Computed values

* SbBP2 in P-4m2, no. 115: DFT (PBEsol) heat of formation 0.15 eV/atom
* KBe2BO3F2 in R32, no. 155, started as R32: rSCAN (remark: doubtful: it includes the strain energy of another functional's geometry) heat of formation -3.09 eV/atom
* TiRh in P-6m2, no. 187: PET-OMAD-S (machine-learned potential) heat of formation -0.51 eV/atom [expt.: TiRh (phase not stated): formation enthalpy = -143 kJ/mol (calorimetry at 1400 K, high-temperature mixing calorimetry)]
* covellite copper monosulfide in P63/mmc, no. 194: MACE-MPA-0 (machine-learned potential) (remark: doubtful: it includes the strain energy of another functional's geometry) heat of formation -0.19 eV/atom [expt.: formation enthalpy = -53.1 kJ/mol (298 K)]
* hexagonal hafnium diboride: r2SCAN meta-GGA heat of formation -1.08 eV/atom [expt.: formation enthalpy = -323.3 kJ/mol (298 K, Langmuir evaporation near 2600 K)]
* WMoS2Te2 in P-6m2: rVV10 heat of formation -0.45 eV/atom
* ScAlGa2N4 in R3m: optB88-vdW (remark: doubtful: it includes the strain energy of another functional's geometry) heat of formation -1.10 eV/atom
* L21 Ni2MnSb: r2SCAN meta-GGA (remark: doubtful: it includes the strain energy of another functional's geometry) heat of formation -0.22 eV/atom
* molybdenum diselenide (MoSe2), nanosheet: DFT (PBE) heat of formation -0.58 eV/atom
* LuScAl2O6 in P21/c: DFT (PBE) (remark: doubtful: it includes the strain energy of another functional's geometry) heat of formation -3.09 eV/atom
* half-Heusler MgAuSn in F-43m, no. 216: DFT (PBE) heat of formation -0.45 eV/atom
* CoMn in Pmmn, no. 59: DFT (PBEsol) heat of formation 0.02 eV/atom
* Cs2ZnSnI6 in P4/m, no. 83: DFT (PBEsol) heat of formation -1.09 eV/atom
* Li4Ag2ZnSn in R3m, no. 160: MACE-MPA-0 (machine-learned potential) heat of formation -0.30 eV/atom
* Ni2Ga3 in P-3m1, no. 164: DFT (PBE) heat of formation -0.41 eV/atom
* Pb2CGe in P3m1: MACE-MPA-0 (machine-learned potential) heat of formation 0.95 eV/atom
* Hg2ZnTe3 in I-4m2, no. 119: rev-vdW-DF2 heat of formation -0.19 eV/atom
* Y4Te3 in R-3m, no. 166: rVV10 heat of formation -1.05 eV/atom
* LuIn3 in Pm-3m: DFT (PBEsol) heat of formation -0.39 eV/atom
* STO (SrTiO3) in P4mm, no. 99: DFT (PBE) heat of formation -3.12 eV/atom [expt.: SrTiO3 (perovskite, Pm-3m): formation enthalpy = -397 kcal/mol (298 K)]
* Gd3Rh3Zn8 in Immm: PBE+U heat of formation -0.46 eV/atom
* Sc3AlN4 in C2/m, no. 12: DFT (PBE) heat of formation -1.74 eV/atom
* Mg3SiGe2N6 in C2/m: DFT-LDA heat of formation -0.86 eV/atom
* cobalt monophosphide (CoP) in P63/mmc, no. 194: r2SCAN meta-GGA heat of formation -0.44 eV/atom [expt.: CoP (Pnma): formation enthalpy = -0.759 eV/atom (298 K)]
* MgMnS2 in P-4m2, no. 115: SevenNet-0+D3(BJ) (machine-learned potential) heat of formation -1.08 eV/atom
* LaPbAlHfO6 in F-43m, no. 216: MACE-MPA-0 (machine-learned potential) heat of formation -3.02 eV/atom
* AuAgSn8 in C222, no. 21: r2SCAN meta-GGA (remark: doubtful: it includes the strain energy of another functional's geometry) heat of formation 0.10 eV/atom
* WReS4 in P-6m2, no. 187: rev-vdW-DF2 heat of formation -0.67 eV/atom
* BaSnNb2O6 in P4/mmm, no. 123: PW91 (remark: doubtful: it includes the strain energy of another functional's geometry) heat of formation -2.42 eV/atom
* MoAl5 in P6322, no. 182: WC heat of formation -0.24 eV/atom
* CoCu in P4/nmm: AM05 (remark: doubtful: it includes the strain energy of another functional's geometry) heat of formation 0.10 eV/atom
* In2AlP2Sb in I4mm, no. 107: DFT-LDA heat of formation -0.03 eV/atom